Cs₂RbGaO₃ (cesium rubidium gallium oxide) (space group C2/m, No. 12) | HSE06 | theoretical band gap 4.16 eV
delafossite AgRhO2 (space group R-3m) | HSE06 | theoretical band gap 2.11 eV [lab value: optical gap = 1.7 eV (the onset of absorption, at an unstated temperature, by diffuse reflectance, on a powder in KBr)]
Cs₂AgU₂S₆ (cesium silver uranium sulfide) (space group C2/m, No. 12) | HSE06 | theoretical band gap 0.53 eV
K₂Bi₂US₆ (potassium bismuth uranium sulfide) (space group C2/m, No. 12) | HSE06 | theoretical band gap 2.59 eV
F₁₂GeTe₂ (space group Pnnm, No. 58) | HSE06 | theoretical band gap 6.66 eV
K2Np3TiO12 (space group R-3m) | r2SCAN | theoretical band gap 1.69 eV
ordered In₀.₅Ga₀.₅F₂ (space group C2/c, No. 15) | HSE06 | theoretical band gap 3.54 eV
Rb₂LiCrI₆ (rubidium lithium chromium iodide) (space group C2/m, No. 12) | r²SCAN+U+rVV10 | theoretical band gap 1.35 eV
Pb₃Zr₂TiO₉ (lead zirconium titanium oxide) (space group Cm, No. 8) | HSE06 | theoretical band gap 3.93 eV
V-Ni-Pt compound V₂Ni₆Pt (space group C2/m, No. 12) | r2SCAN | theoretical band gap 0.00 eV
MnSnSe₄ (manganese tin selenide) (space group C2/m, No. 12) | HSE06 | theoretical band gap 0.00 eV
Sc₃AlO₆ (scandium aluminum oxide) (space group R3̄, No. 148) | HSE06 | theoretical band gap 6.29 eV